NbMoSe4 [Pmmn], two-dimensional crystal, 2 ML by r2SCAN meta-GGA -> E_vac − EF 5.7 eV
SiC [P3m1], (11-20) surface, 9.3 Å film by HSE06 hybrid DFT (remark: doubtful: the step to a band edge, which was taken from another method's bands, may not hold here) -> E_vac − EF 4.8 eV; vs measured: SiC (4H, P63mc): work function 4.5 eV
dhcp Co [P63/mmc], (10-10) surface, 4.3 Å film by r2SCAN meta-GGA -> E_vac − EF 4.9 eV; vs measured: Co (phase not stated): work function 5 eV (typical literature value)
ordered FeSe0.5Te0.5 [P-6m2], (11-20) facet, 8.0-Å-thick slab by WC -> E_vac − EF 4.9 eV
S-phase MgCuAl2, (001) facet, 7.1-Å-thick slab by DFT (PBEsol) -> E_vac − EF 4.0 eV
ordered Ta0.5Nb0.5As2 [Cm], (010) facet, 6.7-Å-thick slab by DFT (PBEsol) -> E_vac − EF 4.6 eV
L12 TiCo3, (111) facet, 8.2-Å-thick slab by DFT (PBEsol) -> E_vac − EF 4.9 eV
Sc2AlN3 [C2/m], (100) facet, 4.6-Å-thick slab by r2SCAN meta-GGA -> E_vac − EF 3.2 eV
HfNi, (001) surface slab, thickness ≈ 10 Å by PW91 -> E_vac − EF 4.1 eV
NaAlGe [P4/nmm], (100) facet, 6.3-Å-thick slab by MS2 (remark: doubtful) -> E_vac − EF 3.7 eV
HfNbC2 [P-6m2], (11-20) facet, 9.6-Å-thick slab by DFT (PBEsol) -> E_vac − EF 3.8 eV
InGaSb2 [Cm], (010) surface, 8.6 Å film by DFT (PBEsol) -> E_vac − EF 4.4 eV
Si2CGe [P3m1], (11-20) facet, 8.6-Å-thick slab by PBE+D3(BJ) -> E_vac − EF 4.6 eV
HfPtSi [Pnma], (110) facet, 10.0-Å-thick slab by DFT (PBE) -> E_vac − EF 4.1 eV
MnP-type NiSi, (100) facet, 10.2-Å-thick slab by DFT (PBE) -> E_vac − EF 4.7 eV; vs measured: NiSi (Pnma): work function 4.84 eV (approximate value)
Lu2AlGaB8 [Amm2], (010) facet, 4.6-Å-thick slab by DFT (PBEsol) -> E_vac − EF 4.1 eV
ordered PdSn0.5Ge0.5 [Pmn2_1], (100) facet, 3.6-Å-thick slab by r2SCAN+rVV10 -> E_vac − EF 4.6 eV
PtCrSb2, (10-10) surface slab, thickness ≈ 7 Å, P substituted for the outermost Sb by DFT-LDA -> E_vac − EF 5.0 eV
TiO, (11-20) surface slab, thickness ≈ 8 Å, Sn substituted for the outermost Ti by DFT (PBEsol) -> E_vac − EF 3.8 eV
NbMoS2Se2, two-dimensional crystal by PBE+SOC (remark: doubtful) -> E_vac − EF 5.6 eV
NbSe2 [P6_3/mmc], two-dimensional crystal, 1 layer thick by DFT (PBE) -> E_vac − EF 5.5 eV; vs measured: NbSe2 (P63/mmc): work function 5.9 eV
CoPt2Ni2 [Imm2], (010) surface, 5.4 Å film by r2SCAN meta-GGA -> E_vac − EF 5.1 eV
Ti5VN6 [C2/m], (100) facet, 18.8-Å-thick slab by r2SCAN+rVV10 -> E_vac − EF 2.9 eV
In2GaSeS3 [P3m1], two-dimensional crystal, 2 ML by PBEsol+D3(BJ) (remark: doubtful) -> E_vac − EF 3.7 eV
GeSiC [P3m1], (11-20) facet, 8.3-Å-thick slab by DFT (PBEsol) -> E_vac − EF 4.6 eV
GeSe2, Al substituting for Ge (AlGe) in a sheet, 25% Al doping by r2SCAN meta-GGA -> E_vac − EF 5.5 eV
FeCoTe2 [P-4m2], two-dimensional crystal, 1 layer thick by rev-vdW-DF2 (remark: doubtful) -> E_vac − EF 4.2 eV
Ca2FeO3Cl [P4/nmm], two-dimensional crystal, 2 ML by optB88-vdW -> E_vac − EF 5.0 eV
Zr5CN4 [C2/m], (100) facet, 14.0-Å-thick slab by r2SCAN meta-GGA -> E_vac − EF 3.7 eV
marcasite-type RuAs2, (100) facet, 13.6-Å-thick slab by r2SCAN meta-GGA -> E_vac − EF 4.9 eV
MoTe2, two-dimensional crystal by DFT-LDA -> E_vac − EF 4.8 eV
SnCuO2 [P4/nmm], (100) facet, 7.7-Å-thick slab by DFT (PBEsol) -> E_vac − EF 4.6 eV